DFT results

Within r²SCAN+U, NiMnAl2O6 (R3) is found to have a calculated minimum direct band gap of 2.33 eV.
monoclinic HfO₅Ti₃ (Cm, monoclinic) was studied in r²SCAN+U, where its calculated minimum direct band gap equals 0.74 eV.
monoclinic FeO₅ScTa (P2₁, monoclinic) was studied in r²SCAN+U, where its calculated minimum direct band gap equals 2.64 eV.
InGa3Te8Cl12 (R32) was studied in hybrid DFT (HSE06), where its calculated minimum direct band gap equals 2.04 eV and its calculated electronic band gap Eg with SOC included equals 1.76 eV.
SnWO4 (Pnna) was studied in r²SCANh, where its calculated minimum direct band gap equals 2.21 eV and its crystal density equals 7.40 g/cm3. Measurements on SnWO4 (β, P213) find an optical gap of 2.91 eV (powder, microcubes).
monoclinic Nb₂O₉V₄ (Cc, monoclinic) was studied in hybrid DFT (HSE06), where its calculated minimum direct band gap equals 1.20 eV, its crystal density equals 5.45 g/cm3 and its formation energy with respect to competing phases equals 70 meV per atom.
Within DFT (r2SCAN), orthorhombic N₃PaTi (Pnma, orthorhombic) is found to have a calculated minimum direct band gap of 0.48 eV.
HfSe2S (P21/m) was studied in hybrid DFT (HSE06), where its calculated minimum direct band gap equals 1.27 eV.
monoclinic molybdenum(V) sulfide (Cm, monoclinic) was studied in r²SCAN+rVV10, where its calculated minimum direct band gap equals 1.37 eV.
triclinic Fe₂O₁₉Ti₈ (P-1, triclinic) was studied in r²SCAN+U, where its calculated minimum direct band gap equals 2.46 eV.
monoclinic AsCuFeO₅ (C2/c, monoclinic) was studied in hybrid DFT (HSE06), where its calculated minimum direct band gap equals 3.39 eV, its calculated electronic band gap Eg with SOC included equals 3.37 eV, its crystal density equals 4.93 g/cm3 and its formation energy with respect to competing phases equals 43 meV per atom.
Within r²SCAN+rVV10, HoMnPS (P21/c) (remark: 4f levels left out) is found to have a calculated minimum direct band gap of 0.92 eV.
Within r²SCAN+U, ZnCoFe4O8 (F-43m) is found to have a calculated minimum direct band gap of 1.94 eV.
Within r²SCAN+U, triclinic MoO₄P (P-1, triclinic) is found to have a calculated minimum direct band gap of 3.74 eV.
Within r²SCANh, monoclinic FeN₂Sr (P2₁, monoclinic) is found to have a calculated minimum direct band gap of 0.92 eV, a crystal density of 4.84 g/cm3 and a formation energy with respect to competing phases of 117 meV per atom.
Within hybrid DFT (HSE06), monoclinic In₆Na₉S₁₆V (P2, monoclinic) is found to have a calculated minimum direct band gap of 2.41 eV and a crystal density of 2.94 g/cm3.
monoclinic F₅FeMn (C2/c, monoclinic) was studied in r²SCAN+U, where its calculated minimum direct band gap equals 2.14 eV.
Within hybrid DFT (HSE06), monoclinic vanadium pentoxide (C2/m, monoclinic) is found to have a calculated minimum direct band gap of 1.85 eV. Experiment gives V2O5 (Pmmn) a smallest direct gap of 2.3 eV (powder, diffuse reflectance).
double perovskite La₂LiO₆Ta was studied in DFT (r2SCAN), where its calculated minimum direct band gap equals 4.55 eV.
monoclinic AgF₃Ge (P2₁/c, monoclinic) was studied in DFT (r2SCAN), where its calculated minimum direct band gap equals 3.51 eV.
Within r²SCAN+rVV10, TiSiOF6 (P21/c) is found to have a calculated minimum direct band gap of 3.78 eV.
monoclinic C₂F₄O₄S (P2₁/c, monoclinic) was studied in hybrid DFT (HSE06), where its calculated minimum direct band gap equals 8.50 eV.
Within hybrid DFT (HSE06), LiF (Fm-3m) is found to have a calculated minimum direct band gap of 11.67 eV. In experiments on it, the band gap is 13.6 eV (NaCl structure).
Within hybrid DFT (HSE06), monoclinic MnO₅SiY (C2/c, monoclinic) is found to have a calculated minimum direct band gap of 3.73 eV and a calculated electronic band gap Eg with SOC included of 3.52 eV.
orthorhombic CrS₃Y (Pnma, orthorhombic) was studied in hybrid DFT (HSE06), where its calculated minimum direct band gap equals 1.73 eV.
monoclinic LaS₅SiY (P2₁/c, monoclinic) was studied in r²SCAN+rVV10, where its calculated minimum direct band gap equals 2.83 eV.
Within hybrid DFT (HSE06), orthorhombic CdFr₂MgNd₂Po₆ (Amm2, orthorhombic) (remark: 4f levels left out) is found to have a calculated minimum direct band gap of 1.78 eV and a calculated electronic band gap Eg with SOC included of 1.09 eV.
Within hybrid DFT (HSE06), monoclinic Hf₂N₂O (C2/c, monoclinic) is found to have a calculated minimum direct band gap of 3.28 eV, a crystal density of 10.66 g/cm3 and a formation energy with respect to competing phases of 78 meV per atom.